Simulation summary

At the GGA-PBEsol level, Mo2NaO4 (No. 11) shows a volume of 12.0 Å^3/atom.
According to GGA-PBE, NbVRuAl (F-43m) has a volume of 15.2 Å^3/atom.
According to GGA-PBE, YbMg (Pm-3m) (no spin) has a volume of 29.0 Å^3/atom.
According to r²SCAN, K2ZnGe3 (P6/mmm) has a volume of 27.5 Å^3/atom.
As measured, EuI2 (Pnma) has a volume of 41.82 Å³/atom (293 K, diffraction). At the r2SCAN+rVV10 level, EuI2 (No. 62) shows a volume of 40.6 Å^3/atom.
At the r²SCAN level, ZnCeAsN (No. 166) shows a volume of 18.2 Å^3/atom.
According to r²SCAN, InIr2Ti2 (No. 127) has a volume of 16.5 Å^3/atom.
According to HSE, Be4Si2O7Cl2 (Cmc21) has a volume of 11.5 Å^3/atom.